Computed values

ZrTaSi2 (Pmc21) by PET-OMat-S (machine-learned potential) -> bulk elastic modulus 165 GPa
CuSe (P4/nmm), +0.8% uniaxial strain along [110] by r2SCAN+rVV10 (remark: without LO-TO splitting) -> maximum zone-center phonon frequency (no LO-TO splitting) 238 cm^-1 [experiment: unstrained CuSe (hexagonal CuSe, P63/mmc): highest zone-centre phonon 262 cm⁻¹ (powder, micro-Raman spectroscopy)]
W2MoReSe8 (P3m1), at 2 GPa by PBE+D3(BJ) -> near-Fermi-level density of states (DOS, window half-width ≈ 0.4 eV) 0.249 states/eV per atom, maximum site-projected spin moment 0.000 μ_B
hexagonal silicon carbide (P63/mmc, #194) by GGA-PBEsol -> ΔE_f 0.43 eV/atom [experiment: SiC (β, cubic, F-43m): formation enthalpy -65.3 kJ/mol (298 K)]
trigonal PbSiGe2 (P3m1, #156) by MACE-MPA-0 (machine-learned potential) -> isotropic shear modulus μ (Hill approximation) 19.20 GPa, VRH Young's modulus 51.24 GPa, C11 79.32 GPa, C12 37.33 GPa, C13 35.56 GPa, C33 88.14 GPa
tetragonal Bi2ScAlO6 (P4/mmm, #123) by GGA-PBE (remark: doubtful: it includes the strain energy of another functional's geometry) -> ΔE_f -1.90 eV/atom
tetragonal Sr2TiSnO6 (P4/mmm, #123) by GGA-PBE -> theoretical bandgap 1.97 eV
orthorhombic InAl2As2Sb (Imm2, #44) by PBE+D3(BJ) (remark: doubtful) -> directionally averaged hole effective mass (harmonic mean) 0.414 m_0